Computed values

Q: What does HSE06 hybrid DFT give for rhombohedral Sb (R-3m) (+1% biaxial strain in the (11-20) plane, other dimensions held) (remark: without LO-TO splitting)?
A: The highest zone-center phonon frequency is 167 cm-1.
Experimentally, unstrained Sb (R-3m) has a highest zone-centre phonon of 150.8 cm⁻¹ (single crystal, 290 K, femtosecond pump-probe reflectivity).

Task: estimate the r2SCAN meta-GGA result for HP3-silicon disulfide (-1.6% isotropic strain within the (001) plane) (remark: without LO-TO splitting).
Answer: highest zone-center phonon frequency 546 cm-1
In the lab, unstrained SiS2 (bulk chain structure of edge-sharing tetrahedra, Ibam) shows a highest zone-centre phonon of 630 cm⁻¹ (Raman).

Q: What does PET-OMat-S (machine-learned potential) give for Al3FeMnZn (I4/mmm) (using the MnFeAgAl3 cell parameters) (remark: without LO-TO splitting)?
A: The highest zone-center phonon frequency is 354 cm-1.

Task: estimate the r2SCAN meta-GGA result for Cs2Al2As2S (C2/m) (on the lattice of Cs2Al2P2S) (remark: without LO-TO splitting).
Answer: highest zone-center phonon frequency 433 cm-1

Task: estimate the PET-MAD-S 1.6 (machine-learned potential) result for CdHf3N4 (Pm-3m) (remark: without LO-TO splitting).
Answer: highest zone-center phonon frequency 542 cm-1

Q: What does GGA-PBEsol give for MgZn2S3 (P-4m2) (remark: without LO-TO splitting)?
A: The highest zone-center phonon frequency is 407 cm-1.

Q: What does GGA-PBEsol give for AsAu2Ba4P (P2/m) (remark: without LO-TO splitting)?
A: The highest zone-center phonon frequency is 190 cm-1.

Q: What does r2SCAN meta-GGA give for K3LuNb2O8 (P-3m1) (remark: without LO-TO splitting)?
A: The highest zone-center phonon frequency is 897 cm-1.

Task: estimate the PET-OMat-S (machine-learned potential) result for IrLa4Ru (Cmmm) (remark: without LO-TO splitting).
Answer: highest zone-center phonon frequency 164 cm-1

Q: What does GGA-PBEsol give for As2BaHfO8 (C2/m) (remark: without LO-TO splitting)?
A: The highest zone-center phonon frequency is 931 cm-1.

Q: What does GGA-PBEsol give for O7Sb2Zn2 (C2/c) (remark: without LO-TO splitting)?
A: The highest zone-center phonon frequency is 879 cm-1.

Q: What does HSE06 hybrid DFT give for LiO4RbW (I-4) (-1.2% uniaxial deformation along [001]) (remark: without LO-TO splitting)?
A: The highest zone-center phonon frequency is 986 cm-1.